Formula & Symmetry & System & Functional & Remark & Result & expt. \\
\hline
Ga2AlP3 & Pm & - & DD-PBE0 & - & calculated max. energy gap near E_F 2.209 eV; calculated E_LUMO − E_HOMO 2.209 eV & - \\
orthorhombic Cd2SnO4 & - & Ir_{Cd}, substitution level 1/8 & HSE06 hybrid DFT & - & calculated max. energy gap near E_F 0.807 eV; calculated E_LUMO − E_HOMO 0.000 eV & - \\
rutile TiO2 & P42/mnm & Pt_{Ti}, substitution level 1/8 & HSE06 hybrid DFT & - & calculated max. energy gap near E_F 2.568 eV; calculated E_LUMO − E_HOMO 2.568 eV & undoped TiO2 (rutile, P42/mnm): band gap 3.03 eV (bulk) \\
FrAg2CuSe2 & C2/m & Ca substituting for Ag, 1 in 8 & r2SCAN meta-GGA & - & calculated max. energy gap near E_F 1.509 eV; calculated E_LUMO − E_HOMO 0.000 eV & - \\
Cu2Al2Se3Te & C2 & Ag_{Cu}, x_Ag = 12.5% & GGA-PBEsol & - & calculated max. energy gap near E_F 0.841 eV; calculated E_LUMO − E_HOMO 0.841 eV & - \\
HMnNiO3 & Cmc21 & Al_{Mn}, substitution level 1/4 & GGA-PBEsol & - & calculated max. energy gap near E_F 0.751 eV; calculated E_LUMO − E_HOMO 0.751 eV & - \\
Tl3CoCl5 & I4/mcm & - & ωB97X & - & calculated max. energy gap near E_F 8.228 eV; calculated E_LUMO − E_HOMO 8.228 eV; largest local magnetic moment (spin contribution) 2.627 μ_B & - \\
RbCl3 & P-1 & - & GGA-PBEsol & - & calculated max. energy gap near E_F 2.244 eV; calculated E_LUMO − E_HOMO 2.244 eV & - \\
In2Al3P3As2 & Imm2 & Zn_{Al} (site 2 of 3), substitution level 1/15 & r²SCAN+SOC & - & calculated max. energy gap near E_F 1.617 eV; calculated E_LUMO − E_HOMO 0.000 eV & - \\
SnTiO3 & P-1 & Ga substituting for Sn, 1 in 6 & DD-RSH-CAM & - & calculated max. energy gap near E_F 2.561 eV; calculated E_LUMO − E_HOMO 2.561 eV; total spin magnetic moment of the cell 1 μ_B; largest local magnetic moment (spin contribution) 0.365 μ_B & undoped SnTiO3 (R-3): band gap 1.82 eV (powder, diffuse reflectance) \\
Bi2Sb2STe5 & Cm & neutral Sb_{Te} (site 5 of 5), 30-site supercell & r²SCAN+D3(BJ) & doubtful: the moment doesn't fit the electron count, so bands are partly filled on this k-mesh & calculated max. energy gap near E_F 0.267 eV; calculated E_LUMO − E_HOMO 0.000 eV & - \\
ZrW2O8 & Pmn21 & Se_{O} (site 4 of 6), substitution level 1/32 & vdW-DF-cx & - & calculated max. energy gap near E_F 2.150 eV; calculated E_LUMO − E_HOMO 2.150 eV & undoped ZrW2O8 (P213): band gap 4.0 eV (powder) \\
WMo3S2Te6 & Pmm2 & - & PBE0 & - & calculated max. energy gap near E_F 1.663 eV; calculated E_LUMO − E_HOMO 1.663 eV & - \\
InGa3TeSe3 & P1 & neutral Se-on-Te antisite (site 1 of 2), 32-atom cell & TPSSh & - & calculated max. energy gap near E_F 1.227 eV; calculated E_LUMO − E_HOMO 1.227 eV & - \\
chalcopyrite AgGaS2 & - & - & GW (G0W0 from HSE06) & - & calculated max. energy gap near E_F 2.403 eV; calculated E_LUMO − E_HOMO 2.403 eV & band gap 2.6 eV (chalcopyrite, direct, approximate) \\
LaYO3 & P6/mmm & S substituting for O, 1 in 18 & HSE06 hybrid DFT & - & calculated max. energy gap near E_F 3.015 eV; calculated E_LUMO − E_HOMO 3.015 eV & - \\
FrNbOBr4 & C2 & N substituting for O, 1 in 5 & HSE06 hybrid DFT & doubtful: it relaxed to a cell whose proportions differ from the given one's by over 8% & calculated max. energy gap near E_F 1.607 eV; calculated E_LUMO − E_HOMO 1.384 eV; total spin magnetic moment of the cell 1 μ_B; largest local magnetic moment (spin contribution) 0.517 μ_B & - \\
CaAl2SiO6 & Cc & - & HISS & - & calculated max. energy gap near E_F 7.761 eV; calculated E_LUMO − E_HOMO 7.761 eV & - \\
AgMnBr3 & C2/m & Hg_{Ag}, x_Hg = 16.7% & TPSSh & - & calculated max. energy gap near E_F 1.044 eV; calculated E_LUMO − E_HOMO 0.749 eV; total spin magnetic moment of the cell 29 μ_B; largest local magnetic moment (spin contribution) 4.506 μ_B & - \\
Cd5ZnSe5Te & P3 & - & DD-PBE0 & - & calculated max. energy gap near E_F 1.556 eV; calculated E_LUMO − E_HOMO 1.556 eV & - \\
Hg3Zn3S4Se2 & Pmm2 & - & HISS & - & calculated max. energy gap near E_F 1.299 eV; calculated E_LUMO − E_HOMO 1.299 eV & - \\
TlSbTeO6 & P312 & neutral V_{O}, 27-site supercell & DD-r²SCANH+SOC & - & calculated max. energy gap near E_F 4.265 eV; calculated E_LUMO − E_HOMO 4.265 eV & - \\
LiBC2O4F2 & Cmcm & Cl_{O} (site 1 of 2), substitution level 1/16 & DD-PBE0 & doubtful & calculated max. energy gap near E_F 5.410 eV & - \\
FrCu3S2 & P-3m1 & - & GGA-PBEsol & - & calculated max. energy gap near E_F 1.512 eV; calculated E_LUMO − E_HOMO 1.512 eV & - \\
α-Ga2O3 & R-3c & Sc substituting for Ga, 1 in 16 & HSE06 hybrid DFT & - & calculated max. energy gap near E_F 4.762 eV; calculated E_LUMO − E_HOMO 4.762 eV & undoped Ga2O3 (α, corundum, R-3c): band gap 5.1 eV \\
Sr2SnS3Se & Ama2 & neutral H interstitial, 28-atom cell & DFT-LDA & - & calculated max. energy gap near E_F 1.187 eV; calculated E_LUMO − E_HOMO 0.025 eV & - \\
CeTi2O6 & P-31m & neutral F_{i}, 27-site supercell & N12 & - & calculated max. energy gap near E_F 0.866 eV; calculated E_LUMO − E_HOMO 0.866 eV & undoped CeTi2O6 (C2/m): band gap 2.7 eV \\
SrAgBiSe3 & P21/m & Hf_{Bi}, substitution level 1/4 & HSE06 hybrid DFT & doubtful: the moment doesn't fit the electron count, so bands are partly filled on this k-mesh & calculated max. energy gap near E_F 1.611 eV; calculated E_LUMO − E_HOMO 0.000 eV; total spin magnetic moment of the cell 0.750 μ_B; largest local magnetic moment (spin contribution) 0.253 μ_B & - \\
Cd4SnGeO8 & C2/m & - & HSE06 hybrid DFT & - & calculated max. energy gap near E_F 1.835 eV; calculated E_LUMO − E_HOMO 1.835 eV & - \\
CuTa2O6 & Imm2 & Nb_{Ta}, substitution level 1/8 & r2SCAN meta-GGA & doubtful & calculated max. energy gap near E_F 1.510 eV & undoped CuTa2O6 (phase not stated): band gap 2.4 eV \\
Ga5AlN6 & C222 & neutral Ga vacancy (site 1 of 3), 24-atom cell & DD-PBE0 & doubtful: the cell, or its vacuum, may be too small for this result & calculated max. energy gap near E_F 1.545 eV; calculated E_LUMO − E_HOMO 1.545 eV; total spin magnetic moment of the cell 1 μ_B; largest local magnetic moment (spin contribution) 0.416 μ_B & - \\
BaCa2As2O8 & R-3 & neutral As vacancy, 26-atom cell & HSE06 hybrid DFT & doubtful: the cell, or its vacuum, may be too small for this result & calculated max. energy gap near E_F 3.053 eV; calculated E_LUMO − E_HOMO 3.053 eV; largest local magnetic moment (spin contribution) 0.583 μ_B & - \\